PBEsol run on NbIrCo2 (Amm2) finished: lattice constant a = 4.204 Å, b-axis length = 5.312 Å, unit cell dimension c = 9.127 Å, calculated density = 13.13 g/cm3, mean nearest-neighbour distance = 2.545 Å
r2SCAN run on La4Al3Ga (C2/m) finished: lattice constant a = 7.717 Å, b-axis length = 9.472 Å, unit cell dimension c = 5.748 Å, calculated density = 5.583 g/cm3, mean nearest-neighbour distance = 2.979 Å, interaxial angle β in the conventional cell = 90.11 deg
r2SCAN run on MoIr2Co (Ama2), [100] axis strained uniaxially by +3% finished: lattice constant a = 4.463 Å, b-axis length = 9.370 Å, unit cell dimension c = 5.334 Å, calculated density = 16.06 g/cm3, mean nearest-neighbour distance = 2.625 Å, shortest center-to-vertex distance in the Mo coordination polyhedron = 2.595 Å
rVV10 run on Mg8Te3Se5 (Cm) (remark: doubtful) finished: lattice constant a = 14.21 Å, unit cell dimension c = 8.842 Å, interaxial angle β in the conventional cell = 123.6 deg
HSE06 run on Li4CuBr5 (R3m) finished: lattice constant a = 4.118 Å, unit cell dimension c = 50.48 Å, calculated density = 3.298 g/cm3, mean nearest-neighbour distance = 2.516 Å, shortest center-to-vertex distance in the Cu coordination polyhedron = 2.484 Å, longest Cu–neighbour distance in the first coordination sphere = 2.501 Å
HSE06 run on MgCu2SiSSe3 (Cm), (001) biaxial strain, ε = +0.8% finished: lattice constant a = 8.005 Å, b-axis length = 8.034 Å, unit cell dimension c = 6.644 Å, calculated density = 4.336 g/cm3, mean nearest-neighbour distance = 2.287 Å, shortest center-to-vertex distance in the Cu coordination polyhedron = 2.310 Å
r2SCAN+rVV10 run on ZrVPt2Se8 (P2/m) finished: lattice constant a = 6.219 Å, b-axis length = 3.671 Å, unit cell dimension c = 11.78 Å, calculated density = 7.188 g/cm3, mean nearest-neighbour distance = 2.545 Å, interaxial angle β in the conventional cell = 91.50 deg
HSE06 run on 2H-AgAlO2, (11-20) biaxial strain, ε = +2.4% finished: lattice constant a = 2.933 Å, unit cell dimension c = 12.51 Å, calculated density = 6.053 g/cm3, mean nearest-neighbour distance = 1.982 Å, shortest center-to-vertex distance in the Al coordination polyhedron = 1.924 Å, longest Al–neighbour distance in the first coordination sphere = 1.971 Å [experimental value: unstrained AgAlO2 (2H, P63/mmc): a = 2.896, c = 12.219 Å (single crystal, X-ray diffraction)]
r2SCAN run on Ga2Si2O7 (C2/m), [001] axis strained uniaxially by -1.2% finished: lattice constant a = 6.268 Å, b-axis length = 8.143 Å, unit cell dimension c = 4.613 Å, calculated density = 4.481 g/cm3, mean nearest-neighbour distance = 1.675 Å, shortest center-to-vertex distance in the Si coordination polyhedron = 1.586 Å
HSE06 run on PbBeZn2Te4 (P3m1) finished: lattice constant a = 4.267 Å, unit cell dimension c = 15.60 Å, calculated density = 5.789 g/cm3, mean nearest-neighbour distance = 2.634 Å
HSE06 run on Na4LiI5 (R-3m), (11-20) biaxial strain, ε = +1% finished: lattice constant a = 4.535 Å, unit cell dimension c = 56.21 Å, calculated density = 3.684 g/cm3, mean nearest-neighbour distance = 3.183 Å, shortest center-to-vertex distance in the Na coordination polyhedron = 3.230 Å, longest Na–neighbour distance in the first coordination sphere = 3.258 Å
r2SCAN+D3(BJ) run on CS2 (Pbcn), at a pressure of 6 GPa finished: lattice constant a = 5.288 Å, b-axis length = 6.782 Å, unit cell dimension c = 6.310 Å, calculated density = 2.235 g/cm3, mean nearest-neighbour distance = 1.545 Å, d_avg (S site to first-shell neighbours) = 1.545 Å [experimental value: CS2 (phase not stated) at ambient pressure: density = 1.5539 g/cm³ (157.5 K)]
PBEsol run on BaAgBi (P6_3/mmc), (11-20) biaxial strain, ε = -3% finished: lattice constant a = 4.835 Å, unit cell dimension c = 8.848 Å, calculated density = 8.222 g/cm3, mean nearest-neighbour distance = 3.027 Å, shortest center-to-vertex distance in the Ba coordination polyhedron = 3.498 Å, longest Ba–neighbour distance in the first coordination sphere = 3.635 Å [experimental value: unstrained BaAgBi (P63/mmc): a = 4.942, c = 9.125 Å (293 K, diffraction)]
r2SCAN run on Cu2CrSiSe4 (Pmn2_1), (100) biaxial strain, ε = +2.4% finished: lattice constant a = 7.836 Å, b-axis length = 6.677 Å, unit cell dimension c = 6.717 Å, calculated density = 4.943 g/cm3, mean nearest-neighbour distance = 2.362 Å, shortest center-to-vertex distance in the Si coordination polyhedron = 2.304 Å
PBEsol run on VCrPt2 (P4/mmm) (remark: doubtful: the run may have ended in a false, metastable or unconverged electronic or spin state) finished: lattice constant a = 2.642 Å, unit cell dimension c = 23.07 Å, calculated density = 15.25 g/cm3, mean nearest-neighbour distance = 2.642 Å
r2SCAN run on V3Ru2 (P4/mmm) finished: lattice constant a = 2.977 Å, unit cell dimension c = 15.01 Å, calculated density = 8.863 g/cm3, mean nearest-neighbour distance = 2.565 Å, shortest center-to-vertex distance in the V coordination polyhedron = 2.548 Å, longest V–neighbour distance in the first coordination sphere = 3.033 Å